With PBEsol, we obtain for hexagonal scandium copper silver oxide (Sc2CuAgO4) (P-6m2) a static dielectric constant of 13.4. With PBEsol, we obtain for trigonal hafnium molybdenum chromium nitride (HfMo3Cr2N6) (P3m1) a DOS near EF (about ±0.4 eV) of 0.554 states/eV per atom. With WC, we obtain for hexagonal Sr-Zn-Al compound Sr2Zn3Al (P-6m2) (ε_biax = -2% in the (11-20) plane) a calculated energy gap of 0.00 eV. With r2SCAN, we obtain for tetragonal Mo-W-Al compound Mo5W4Al (P4/mmm) (cell parameters taken from Ta5W4Al) a K0 of 191 GPa. With PBEsol, we obtain for orthorhombic zirconium platinum germanide (ZrPtGe) (Pnma) a volume per atom of 16.8 Å³/atom. As measured, it has a volume of 16.91 Å³/atom (295 K, diffraction). Calculations on cubic Zr-Ru-Fe-Sn compound ZrRuFeSn (F-43m) (cell parameters taken from ZrRuFeGe) with HSE06 yield a net magnetization of 0.00 μB per atom. Calculations on V3ZrS8 (R-3m) (on the lattice of Hf3ZrS8) with rev-vdW-DF2 yield a DOS near EF (about ±0.4 eV) of 0.798 states/eV per atom, a degree of spin polarisation around EF of 86.10 % and a highest spin magnetic moment among all atomic sites of 1.158 μ_B. With vdW-DF-C09, we obtain for cubic Ca-Co compound Ca8Co (Fm-3m) (+1.5% strain applied along the [110] axis) (remark: doubtful) a DOS near EF (about ±0.2 eV) of 0.684 states/eV per atom. Calculations on Sn2ZrPbO6 (P4mm) with r2SCAN yield a ΔHf of -2.11 eV/atom. Calculations on Sr4GeS5 (I4/m) with PET-MAD-S 1.6 (machine-learned potential) (remark: without LO-TO splitting) yield a highest Γ-point phonon frequency of 246 cm-1. With HSE06@PBE, we obtain for trigonal ZrSiC2 (P3m1) a calculated lowest direct band-gap energy E_dir of 0.925 eV. With HSE06, we obtain for cubic La6C2InSb (Fm-3m) an isotropic Poisson ratio (VRH) of 0.215, an aggregate compressional wave velocity VP of 4.460 km s⁻¹, a transverse elastic wave velocity in the polycrystal of 2.688 km s⁻¹ and an elastic Debye temperature θD of 290.2 K. Calculations on rhombohedral Co-Cu compound Co3Cu2 (R-3m) with PBEsol yield a ρ of 9.374 g/cc, an average nearest-neighbor distance ⟨dNN⟩ of 2.446 Å, a lattice constant a of 2.472 Å, a cell length c of 30.53 Å and a Co-site bond length averaged over the 12 nearest neighbours of 2.466 Å. Calculations on hexagonal Mo-Co compound MoCo3 (P-6m2) with RPA@PBEsol (remark: doubtful: it includes the strain energy of another functional's geometry) yield a ΔHf of 0.19 eV/atom. Measurements on MoCo3 (P63/mmc) find a formation enthalpy of -0.05493 eV/atom (298 K, solid-electrolyte emf data). Calculations on rhombohedral CB4Cl6O (R3m) with rev-vdW-DF2 (remark: doubtful: the result may have an error that comes from the set-up or the analysis) yield an electron effective mass m* of 2.35 m₀. With GLLB-SC, we obtain for monoclinic C10H6Tl2F4N4 (C2/m) (at p = 2 GPa) a calculated lowest direct band-gap energy E_dir of 2.667 eV. Calculations on monoclinic platinum palladium phosphide (PtPd3P) (C2/m) with r2SCAN yield a distance from platinum to the closest atom in its first coordination shell of 2.389 Å and a distance from platinum to the furthest atom in its first coordination sphere of 2.390 Å. With EAM (force field), we obtain for Cu4Al (P213) a volume per atom of 13.2 Å³/atom. With optB88-vdW, we obtain for hexagonal Hf-Au-Ga compound HfAuGa (P-62m) a DOS near EF (about ±0.2 eV) of 0.605 states/eV per atom. With PBEsol, we obtain for rhombohedral LaYScAlO6 (R3) ((0001) plane strained biaxially by +1.6%, remaining dimensions unchanged) a strain-induced change in total energy of 7.849 meV/atom and a mean in-plane stress σ∥ (positive = tensile) of 6.872 GPa. Calculations on tetragonal strontium gold antimonide (Sr4Au3Sb) (I4/mmm) (ε_biax = -1% in the (001) plane) with mTASK yield a DOS near EF (about ±0.2 eV) of 0.474 states/eV per atom. With HSE06, we obtain for monoclinic strontium magnesium lead oxide (SrMg5Pb2O) (Cm) a DOS near EF (about ±0.2 eV) of 0.189 states/eV per atom. Calculations on NiRuCu3 (Imm2) (+1.12% shear strain between [010] and [100]) with r2SCAN yield an average nearest-neighbor distance ⟨dNN⟩ of 2.502 Å, a distance from copper to the closest atom in its first coordination shell of 2.479 Å and a distance from copper to the furthest atom in its first coordination sphere of 2.645 Å. With MS1, we obtain for orthorhombic U-Ir-Sn compound UIrSn2 (Immm) (remark: doubtful: it includes the strain energy of another functional's geometry) a ΔHf of -0.17 eV/atom.